Simulation summary

When ordered ScRu2Ga0.5In0.5 (No. 123) is calculated with DFT-r2SCAN, the unit-cell parameter a is 4.464 Å, the c-axis lattice parameter is 6.293 Å, the density is 8.986 g cm⁻³, the ⟨dNN⟩ is 2.705 Å and the avg. distance from In to its 8 NNs is 2.787 Å. When the niobium sulfide NbS2 (No. 63) is calculated with r2SCAN+D3(BJ), the unit-cell parameter a is 3.332 Å, the unit cell dimension b is 5.773 Å, the c-axis lattice parameter is 11.95 Å, the density is 4.536 g cm⁻³, the ⟨dNN⟩ is 2.471 Å and the avg. distance from Nb to its 6 NNs is 2.472 Å. As measured, NbS2 (rhombohedral, R3m) has a density of 4.4 g/cm³ (298 K). We ran DFT-HSE06 on BaGeAs2O8 (No. 12) and found that its unit-cell parameter a is 8.183 Å, its unit cell dimension b is 5.316 Å and its c-axis lattice parameter is 7.840 Å. We ran DFT-HSE06 on Cl substituting for F in a sheet of ZrP2O6F2 (1 in 6) and found that its unit-cell parameter a is 5.445 Å, its vertical distance between the top and bottom atoms is 6.744 Å, its avg. dopant–NN distance is 1.992 Å and its ΔA_atom/A_atom is -0.027 %. We ran DFT-r2SCAN on the hafnium niobium carbide Hf2Nb2C3 (No. 2) and found that its unit-cell parameter a is 3.235 Å, its unit cell dimension b is 5.509 Å, its c-axis lattice parameter is 5.636 Å, its density is 10.26 g cm⁻³, its ⟨dNN⟩ is 2.199 Å and its avg. distance from Nb to its 4 NNs is 2.190 Å. When Al at the Hg position (site 2 of 2) in ordered Cd0.2Hg0.8Te (No. 8) (1 in 12) is calculated with DFT-r2SCAN, the unit-cell parameter a is 7.972 Å, the unit cell dimension b is 23.30 Å, the c-axis lattice parameter is 4.635 Å, the average distance from the dopant site to its 4 nearest neighbors is 2.671 Å and the relative change in volume per atom is -0.141 %. We ran DFT-r2SCAN on Bi at the Pb position (site 3 of 4) in ordered PbS0.75Se0.125Te0.125 (No. 10) (1 in 16) and found that its unit-cell parameter a is 7.407 Å, its unit cell dimension b is 4.327 Å, its c-axis lattice parameter is 14.15 Å, its average distance from the dopant site to its 6 nearest neighbors is 2.889 Å and its relative change in volume per atom is 0.072 %. We ran DFT-r2SCAN on rock-salt AgCl and found that its unit-cell parameter a is 5.545 Å. When it is measured, a = 5.55 Å. When the scandium tungsten carbide Sc2W2C3 (No. 12) is calculated with DFT-r2SCAN, the unit-cell parameter a is 10.97 Å, the unit cell dimension b is 3.184 Å, the c-axis lattice parameter is 5.456 Å, the density is 9.051 g cm⁻³, the ⟨dNN⟩ is 2.122 Å and the angle between the a and c axes of the conventional cell is 108.1 deg. We ran DFT-r2SCAN on the vanadium zinc nitride V2ZnN (No. 166) and found that its unit-cell parameter a is 2.861 Å, its c-axis lattice parameter is 19.48 Å, its density is 6.538 g cm⁻³, its ⟨dNN⟩ is 2.162 Å and its minimum distance between any two atoms is 1.974 Å. We ran HSE06+D3 on ordered W0.25Mo0.75S0.75Se1.25 (No. 1) and found that its unit-cell parameter a is 26.42 Å, its unit cell dimension b is 3.217 Å and its c-axis lattice parameter is 5.566 Å. We ran DFT-r2SCAN on Co at the Fe position in intermetallic FeIr2 (No. 164) (1 in 9) and found that its unit-cell parameter a is 2.699 Å, its c-axis lattice parameter is 6.461 Å, its average distance from the dopant site to its 12 nearest neighbors is 2.629 Å and its relative change in volume per atom is -0.191 %. When BeCdSSe (No. 156) is calculated with DFT-r2SCAN, the unit-cell parameter a is 3.830 Å and the c-axis lattice parameter is 6.620 Å. We ran DFT-r2SCAN on Sr at the Hf position in hafnium sulfide Hf2S (No. 194) (1 in 16) and found that its unit-cell parameter a is 3.413 Å, its c-axis lattice parameter is 11.91 Å, its average distance from the dopant site to its 3 nearest neighbors is 2.793 Å and its relative change in volume per atom is 3.351 %. When In at the Ge position in melilite-type Sr2MnGe2OS6 (1 in 8) is calculated with DFT-r2SCAN (remark: not the ground state), the unit-cell parameter a is 9.526 Å, the c-axis lattice parameter is 6.262 Å, the avg. dopant–NN distance is 2.141 Å and the relative change in volume per atom is 0.439 %. When Zn at the Cu position (site 2 of 4) in intermetallic Ag3Cu4 (No. 107) (5% Zn) is calculated with DFT-r2SCAN, the unit-cell parameter a is 2.814 Å, the c-axis lattice parameter is 24.88 Å, the average distance from the dopant site to its 13 nearest neighbors is 2.701 Å and the relative change in volume per atom is 0.419 %. We ran DFT-r2SCAN on Cd at the Fe position in manganese zinc iron oxide MnZnFe4O8 (No. 216) (1 in 8) and found that its unit-cell parameter a is 8.549 Å, its average distance from the dopant site to its 6 nearest neighbors is 2.257 Å and its relative change in volume per atom is 1.490 %. When intermetallic Ta5VSn2 (No. 115) is calculated with DFT-r2SCAN, the unit-cell parameter a is 5.263 Å and the c-axis lattice parameter is 5.205 Å. We ran DFT-r2SCAN on BaYAgTe3 (Cmcm) and found that its unit-cell parameter a is 4.531 Å, its unit cell dimension b is 15.12 Å and its c-axis lattice parameter is 11.50 Å. In the lab, BaYAgTe3 (Cmcm) shows a = 4.477, b = 14.856, c = 11.336 Å (diffraction, on the paper's own axes). We ran DFT-HSE06 on Ba substituting for Ca in CaTl2O4 (Cmcm) (1 in 6) and found that its unit-cell parameter a is 3.367 Å, its unit cell dimension b is 11.09 Å, its c-axis lattice parameter is 10.54 Å, its average distance from the dopant site to its 6 nearest neighbors is 2.621 Å and its relative change in volume per atom is 2.311 %. When vanadium at the Mo position (next to 1 Mo, 3 Ta and 4 W) in intermetallic Ta2W3Mo4 (No. 164) (1 in 16) is calculated with DFT-PBEsol, the unit-cell parameter a is 4.460 Å, the c-axis lattice parameter is 8.255 Å, the average distance from the dopant site to its 8 nearest neighbors is 2.720 Å and the relative change in volume per atom is -0.367 %. We ran DFT-r2SCAN on Ba at the Sr position in strontium ruthenium cobalt arsenide SrRuCoAs2 (No. 119) (1 in 5) and found that its unit-cell parameter a is 3.972 Å, its c-axis lattice parameter is 12.30 Å, its average distance from the dopant site to its 16 nearest neighbors is 3.500 Å and its relative change in volume per atom is 1.695 %. We ran DFT-PBEsol on Fe at the Co position (site 5 of 5) in intermetallic RuIr2Co9 (No. 187) (11.1% Fe) and found that its unit-cell parameter a is 2.573 Å, its c-axis lattice parameter is 24.00 Å, its average distance from the dopant site to its 12 nearest neighbors is 2.508 Å and its relative change in volume per atom is -0.332 %. We ran DFT-r2SCAN on Sb at the Mg position (site 2 of 3) in ordered Mg0.375Cd0.125Zn0.5S (No. 8) (1 in 6) and found that its unit-cell parameter a is 26.94 Å, its unit cell dimension b is 3.915 Å, its c-axis lattice parameter is 6.828 Å, its average distance from the dopant site to its 4 nearest neighbors is 2.746 Å and its relative change in volume per atom is 1.918 %. We ran DFT-HSE06 on Rb2AgAsS4 (No. 2) and found that its unit-cell parameter a is 6.822 Å, its unit cell dimension b is 7.109 Å and its c-axis lattice parameter is 11.24 Å. We ran DFT-r2SCAN on Au substituting for Cu in Pd2CuAs (Fm-3m) (1 in 8) and found that its unit-cell parameter a is 6.159 Å, its average distance from the dopant site to its 8 nearest neighbors is 2.787 Å and its relative change in volume per atom is 1.652 %. We ran DFT-PBEsol on Ba substituting for Nb in ilmenite-type LiNbO3 (R-3) (1 in 8) and found that its unit-cell parameter a is 5.294 Å, its c-axis lattice parameter is 14.39 Å, its average distance from the dopant site to its 6 nearest neighbors is 2.618 Å and its relative change in volume per atom is 5.387 %. When Si at the As position (next to 1 Al and 3 Ga) in Ga3Al3P2As4 (No. 25) (25% Si) is calculated with DFT-r2SCAN, the unit-cell parameter a is 3.896 Å, the unit cell dimension b is 11.93 Å, the c-axis lattice parameter is 5.668 Å, the average distance from the dopant site to its 4 nearest neighbors is 2.449 Å and the relative change in volume per atom is -0.133 %. When Ba at the Sr position in LiSr4B3N6 (No. 229) (1 in 16) is calculated with DFT-r2SCAN, the unit-cell parameter a is 7.473 Å, the average distance from the dopant site to its 6 nearest neighbors is 2.806 Å and the relative change in volume per atom is 1.137 %. When Ti at the Ga position in rhombohedral perovskite LaGaO3 (12.5% Ti) is calculated with DFT-HSE06, the unit-cell parameter a is 5.550 Å, the c-axis lattice parameter is 13.30 Å, the average distance from the dopant site to its 6 nearest neighbors is 2.022 Å and the relative change in volume per atom is 0.709 %. We ran r2SCAN+D3(BJ) on beta-As2Te3 (No. 166) and found that its unit-cell parameter a is 4.046 Å and its c-axis lattice parameter is 29.76 Å. Experimentally, As2Te3 (R-3m) has a = 4.047, c = 29.492 Å (300 K, powder diffraction). When Rh substituting for P (site 1 of 5) in BeP2 (C2/c) (1 in 16) is calculated with DFT-HSE06, the unit-cell parameter a is 10.03 Å, the unit cell dimension b is 10.00 Å, the c-axis lattice parameter is 7.900 Å, the average distance from the dopant site to its 4 nearest neighbors is 2.227 Å and the relative change in volume per atom is -0.030 %.